SrCuBr4 in I4/mcm was studied in SevenNet-0 (machine-learned potential), where its bulk modulus equals 26 GPa. Within G0W0+BSE, Na3SF in Pm-3m is found to have a reflectivity at 589 nm of 8.988 % and an index of refraction n for 589 nm light of 1.856. Ba2MnAl2O6 in R-3m was studied in SevenNet-l3i5 (machine-learned potential), where its elastic stiffness coefficient c11 equals 169.4 GPa, its elastic stiffness coefficient c12 equals 62.99 GPa, its elastic stiffness coefficient c13 equals 24.37 GPa, its elastic stiffness coefficient c33 equals 102.2 GPa and its elastic stiffness coefficient c44 equals -3.70 GPa. Within HSE06, WCu4 in R-3m is found to have a DOS near E_F (about ±0.2 eV) of 0.341 states/eV per atom. Within PBEsol, SrMg2Cd2 in I4/mmm is found to have a volumetric mass density of 4.504 g cm⁻³, a nearest-neighbor distance averaged over all atoms of 2.987 angstrom, a lattice parameter along the a axis of 4.540 angstrom, a lattice constant c of 12.92 angstrom and an avg. NN distance at the Cd site (5 neighbors) of 2.892 angstrom. C2H4N4 in P21/c (at 0.5 GPa) was studied in rVV10, where its volume equals 10.1 Å^3/atom. When C2H4N4 (P21/c) at ambient pressure is measured, the volume is 10.72 Å³/atom (200 K, diffraction). Ag2SbScSe4 in Ama2 was studied in PBEsol, where its volumetric mass density equals 5.224 g cm⁻³, its nearest-neighbor distance averaged over all atoms equals 2.574 angstrom, its lattice parameter along the a axis equals 9.123 angstrom, its cell parameter along the b axis equals 8.183 angstrom, its lattice constant c equals 11.89 angstrom and its avg. NN distance at the Sc site (4 neighbors) equals 2.579 angstrom. Within LDA, Au2CdSiSe3Te in Cm (P = 0.5 GPa) (remark: doubtful: the gap is so narrow that the bands may be crossed or inverted) is found to have a calculated band-gap energy of 0.11 eV. Within r2SCAN, ordered HgMnSe0.5Te1.5 in P3m1 is found to have a magnetization M of 1.25 Bohr magnetons per atom. Within r2SCAN, BiGaO3 in R-3c is found to have a calculated lowest direct band-gap energy E_dir of 2.972 eV. Within r2SCAN, Hg2Be3SSe4 in R3m is found to have a reciprocal of the direction-averaged inverse hole effective mass of 0.264 m₀. TaCoSi in F-43m was studied in SevenNet-l3i5 (machine-learned potential), where its bulk modulus equals 173 GPa.